Formula & Symmetry & Theory & Remark & Result & lab value \\
\hline
chalcopyrite CdSnAs$_{2}$ & - & revPBE & - & longitudinal speed of sound 3.74 km/s; transverse speed of sound 2.06 km/s; Debye temperature 218 K & transverse speed of sound = 2.06 km/s, Debye temperature = 234 K (from data near 4 K, thermal conductivity) \\
schafarzikite (FeSb$_{2}$O$_{4}$) & - & r²SCAN+D3 & D3 may have made this false & lattice constant a 8.594 Å; lattice constant c 5.854 Å & a = 8.59, c = 5.91 Å (schafarzikite, single crystal) \\
Rb(H2SeO3)(HSeO3) & P212121 & DFT-PBEsol & - & calculated band gap 4.2 eV & optical gap = 4.84 eV (single crystal, 293 K, optical absorption edge) \\
NaCl-type BaSe & - & DFT-PBEsol & - & elastic constant C33 93.6 GPa; elastic constant C44 15.4 GPa; elastic constant C66 15.4 GPa & - \\
LaCoGe$_{3}$ & I4mm, tetragonal & DFT-HSE06 & - & Debye temperature 368 K & - \\
rock-salt SnTe & Fm-3m, cubic & DFT-r2SCAN & - & volume 32 Å³/atom & volume = 31.11 Å³/atom (diffraction) \\
perovskite KCoF3 & Pm-3m & PBE0 & - & calculated least direct gap 5.94 eV & - \\
orthorhombic LuFeO3 & Pnma & r²SCAN+U & in its own antiferromagnetic order & magnetic moment 0.0 μB/atom & saturation moment per atom = 0.0108 μB (orthoferrite, in a saturating field, weak ferromagnetic moment of canted antiferromagnet) \\
Na$_{2}$Be$_{4}$(B$_{2}$O$_{5}$)(BO$_{3}$)$_{2}$ & P1, triclinic & PBE0 & - & calculated least direct gap 7.59 eV & - \\
rock-salt EuO & - & r²SCAN0 & - & lattice constant a 5.115 Å & a = 5.141 Å \\
spinel CdFe2O4 & Fd-3m & vdW-DF3-opt2 & - & formation energy -1.3 eV/atom & formation enthalpy = -1069.8 kJ/mol \\
RbTbSe$_{2}$ & R-3m, rhombohedral & BEEF-vdW & - & lattice constant a 4.280 Å; lattice constant c 24.164 Å & a = 4.22, c = 23.631 Å (153 K, X-ray diffraction) \\
B2 LaMg & Pm-3m & PBE0 & - & formation energy -0.2 eV/atom & formation enthalpy = -24.3 kJ/mol (β-brass type, 292 K) \\
BaNiF$_{4}$ & Cmc2$_{1}$, orthorhombic & revPBE & - & static dielectric constant 14 & - \\
C15 Laves phase TaV$_{2}$ & - & revPBE+D3 & - & spin moment of Ta 0.00 μB; spin moment of V 0.00 μB & - \\
szomolnokite (FeSO$_{4}$·H$_{2}$O) & C2/c, monoclinic & DFT-r2SCAN & - & calculated band gap 1.4 eV & - \\